Computed values

Task: estimate the PBEsol result for HfZrMoRh (P4mm) (at 3 GPa) (remark: without LO-TO splitting).
Answer: ω_max(Γ) 220 cm⁻¹

Task: estimate the PET-MAD-S 1.6 (machine-learned potential) result for Mg2HgZnS4 (P-4m2).
Answer: minimum optical phonon frequency ω_min at the Γ point (imaginary modes negative) 34.62 cm⁻¹, lattice thermal conductivity (κxx + κyy + κzz)/3 at 300 K 3.624 W/(m·K), in-plane (⊥ c) lattice thermal conductivity at 300 K 4.746 W/(m·K), c-axis component of the lattice thermal conductivity tensor at 300 K 1.380 W/(m·K) and directionally averaged lattice thermal conductivity at 300 K without isotope scattering 3.760 W/(m·K)

Task: estimate the GLLB-SC result for PbCaS2 (R-3m).
Answer: electron effective mass m* 0.33 mₑ

Task: estimate the MACE-MPA-0 (machine-learned potential) result for TiTaW2Si2 (Fmm2).
Answer: formation energy -0.50 eV atom⁻¹

Task: estimate the PBEsol result for LuCuGe (P6_3/mmc).
Answer: N(E) within ~0.2 eV of EF 0.302 states/eV per atom

Q: What does PET-OMAD-S (machine-learned potential) give for ZrSiC2 (P3m1) (-2.4% (0001) biaxial strain)?
A: The mean atomic volume is 12.9 Å3/atom.

Q: What does vdW-DF-C09 give for SnWS4 (P1)?
A: The mean atomic volume is 20.2 Å3/atom.

Task: estimate the r2SCAN result for VCoSi (P63mc).
Answer: N(E) within ~0.2 eV of EF 0.268 states/eV per atom

Q: What does SCAN give for SrPdPt2O6 (Cmmm) (+1.5% (100) biaxial strain)?
A: The calculated minimum direct energy gap is 0.291 eV.

Task: estimate the EAM (force field) result for Ti4WCu3 (P4/mmm) (remark: without LO-TO splitting).
Answer: ω_max(Γ) 254 cm⁻¹

Q: What does HSE06 give for Zr2As (I4/mmm) (at a pressure of 8 GPa)?
A: The N(E) within ~0.2 eV of EF is 0.459 states/eV per atom.

Task: estimate the rev-vdW-DF2 result for TiCu2Zn (Fm-3m).
Answer: N(E) within ~0.2 eV of EF 0.428 states/eV per atom and average vF 4.360 10⁵ m/s

Task: estimate the rev-vdW-DF2 result for silver metaborate (C2/c).
Answer: formation energy -1.59 eV atom⁻¹

Q: What does r2SCAN give for HfNb3S8 (C2/m)?
A: The N(E) within ~0.4 eV of EF is 0.491 states/eV per atom.

Q: What does PBEsol give for AuHg2InTe4 (I-42m)?
A: The bulk modulus is 46 GPa.

Q: What does r2SCAN give for magnesium niobate (Pbcn)?
A: The mean atomic volume is 11.4 Å3/atom.
As measured, it has a volume of 11.31 Å³/atom (diffraction).

Task: estimate the PET-OMat-S (machine-learned potential) result for In4P3Sb (R3m).
Answer: bulk modulus 50 GPa

Q: What does HSE06 give for Cs3KAu2P2 (Pm) (at the lattice parameters of Cs3KAg2P2)?
A: The calculated band gap is 1.36 eV.

Task: estimate the rev-vdW-DF2 result for tantalum diboride (Pmmn).
Answer: mean atomic volume 10.4 Å3/atom
Measurements on TaB2 (P6/mmm) find a volume of 8.90 Å³/atom (diffraction).

Q: What does PBEsol give for SnCSi (P-3m1)?
A: The mean atomic volume is 17.2 Å3/atom.

Task: estimate the r2SCAN result for RbKBaSrBr6 (R3) (remark: doubtful).
Answer: direction-averaged hole mass mh (harmonic mean) 1.528 mₑ

Q: What does PBE0 give for KZn2BO3Cl2 (R32) (+1.5% biaxial strain in the (0001) plane) (remark: without LO-TO splitting)?
A: The ω_max(Γ) is 1258 cm⁻¹.

Task: estimate the PBEsol result for FeNiZn2 (P4/mmm).
Answer: mean atomic volume 11.8 Å3/atom

Task: estimate the HSE06 result for CaPt6B2 (P6/mmm).
Answer: N(E) within ~0.2 eV of EF 0.228 states/eV per atom

Task: estimate the r2SCAN result for K2CaCl4 (C2/m) (+1% biaxial strain in the (010) plane) (remark: without LO-TO splitting).
Answer: ω_max(Γ) 243 cm⁻¹

Task: estimate the PBEsol result for Hf2GeTiO8 (Cmm2).
Answer: mean atomic volume 11.2 Å3/atom

Task: estimate the PBEsol result for La2InSi2 (Immm).
Answer: minimum optical phonon frequency ω_min at the Γ point (imaginary modes negative) 93.21 cm⁻¹, electron-phonon mass enhancement parameter λ 0.411 and electronic mean free path at T = 300 K 5.358 nm

Task: estimate the MS1 result for RbNaCd2P2 (P4mm).
Answer: mean atomic volume 26.4 Å3/atom

Q: What does PET-OMAD-S (machine-learned potential) give for ZnCdSi2P3As (P1)?
A: The Debye temperature ΘD from the average sound velocity is 384.9 K.

Task: estimate the PBEsol result for Sr2MgTeO6 (C2/m).
Answer: GH 49.81 GPa, VRH Young's modulus 132.5 GPa, Hill-averaged Poisson ratio 0.330, longitudinal wave velocity of the polycrystalline aggregate 5.895 km s⁻¹ and transverse sound velocity vt of the polycrystalline aggregate 2.969 km s⁻¹

Task: estimate the SG4 result for MgCd2HgTe4 (P-42m) (remark: without LO-TO splitting).
Answer: ω_max(Γ) 248 cm⁻¹

Task: estimate the PBEsol result for K3InBr4 (I4/mmm) (+3.6% biaxial strain in the (001) plane, other dimensions held).
Answer: calculated minimum direct energy gap 2.487 eV